Calculated properties

compound, space group, system, theory, result, experimental value
cubic AuMnSi, F-43m, -, DFT (PBE), density 8.617 g/cm³; mean distance to the nearest neighbour 2.597 Å; lattice constant a 5.998 Å; mean distance from the Si site to its 4 nearest neighbours 2.597 Å, -
hexagonal ZnIn2SiO6, P-6m2, -, DFT (PBE), density 5.748 g/cm³; mean distance to the nearest neighbour 1.918 Å; lattice constant a 3.362 Å; lattice constant c 12.37 Å; mean distance from the Si site to its 5 nearest neighbours 1.831 Å, -
cubic Mg4SnSiO8, F-43m, (001) plane strained biaxially by -2.4%, DFT (PBEsol), density 4.343 g/cm³; mean distance to the nearest neighbour 1.859 Å; shortest distance from Si to its first shell of neighbours 1.690 Å; longest distance from Si to its first shell of neighbours 1.690 Å; strain normal to the (001) plane 2.405 %, -
YGa2Al3N6, P3m1, -, DFT (PBE), density 4.476 g/cm³; mean distance to the nearest neighbour 1.951 Å; lattice constant a 3.252 Å; lattice constant c 15.93 Å; mean distance from the Y site to its 4 nearest neighbours 2.177 Å, -
CsScBr3, P63/mmc, -, DFT (PBEsol), density 4.390 g/cm³; mean distance to the nearest neighbour 2.924 Å; lattice constant a 7.713 Å; lattice constant c 6.131 Å; mean distance from the Sc site to its 8 nearest neighbours 2.798 Å, -
trigonal Hg2PI, P3m1, -, PBE+D3(BJ), density 7.288 g/cm³; mean distance to the nearest neighbour 2.617 Å; lattice constant a 4.371 Å; lattice constant c 7.699 Å; mean distance from the Hg site to its first shell of neighbours 2.508 Å, -
Ba2Si, Pnma, -, DFT (PBEsol), density 4.540 g/cm³; mean distance to the nearest neighbour 3.289 Å; lattice constant a 8.345 Å; lattice constant b 5.300 Å; lattice constant c 10.02 Å; mean distance from the Ba site to its first shell of neighbours 3.392 Å, "a = 8.43, b = 5.4, c = 9.88 Å (diffraction, on the paper's own axes)"
orthorhombic In3NP2, Immm, -, DFT (PBE), density 6.298 g/cm³; mean distance to the nearest neighbour 2.531 Å; lattice constant a 3.600 Å; lattice constant b 5.340 Å; lattice constant c 11.53 Å; mean distance from the P site to its 6 nearest neighbours 2.739 Å, -
rhombohedral In2SbAs, R3m, -, r2SCAN meta-GGA, density 5.562 g/cm³; mean distance to the nearest neighbour 2.709 Å; lattice constant a 4.481 Å; lattice constant c 43.92 Å; mean distance from the Sb site to its 4 nearest neighbours 2.798 Å, -
PbSnSTe, P21/m, -, DFT (PBEsol), density 7.185 g/cm³; mean distance to the nearest neighbour 2.940 Å, -
hexagonal TaCrN2, P-6, -, DFT (PBE), density 10.39 g/cm³; mean distance to the nearest neighbour 2.001 Å; lattice constant a 5.049 Å; lattice constant c 5.668 Å; mean distance from the Cr site to its first shell of neighbours 2.049 Å, -
HfWSi2O8, C2/m, -, PBE+D3(BJ), density 6.147 g/cm³; mean distance to the nearest neighbour 1.774 Å; lattice constant b 2.837 Å; lattice constant c 7.016 Å; β of the conventional cell 91.06 °; mean distance from the W site to its 6 nearest neighbours 2.011 Å, -
orthorhombic RuTaO4, Cmmm, -, DFT (PBEsol), density 8.633 g/cm³; mean distance to the nearest neighbour 1.997 Å; lattice constant a 6.487 Å; lattice constant b 6.598 Å; lattice constant c 3.110 Å; mean distance from the Ru site to its 6 nearest neighbours 2.008 Å, -
orthorhombic Ge3N2O3, Cmc21, -, r2SCAN meta-GGA, density 5.655 g/cm³; mean distance to the nearest neighbour 1.857 Å; lattice constant a 3.516 Å; lattice constant b 9.800 Å; lattice constant c 10.02 Å; mean distance from the Ge site to its 6 nearest neighbours 1.990 Å, -
orthorhombic AlB3N2Sb2, Pmm2, -, rVV10, density 3.872 g/cm³; mean distance to the nearest neighbour 1.738 Å; lattice constant a 2.683 Å; lattice constant b 6.341 Å; lattice constant c 8.342 Å; mean distance from the Sb site to its first shell of neighbours 2.447 Å, -
BiSbS3, C2/m, -, PBE+D3(BJ), density 5.908 g/cm³; mean distance to the nearest neighbour 2.567 Å; lattice constant a 14.22 Å; lattice constant b 3.841 Å; lattice constant c 8.807 Å; β of the conventional cell 93.63 °, -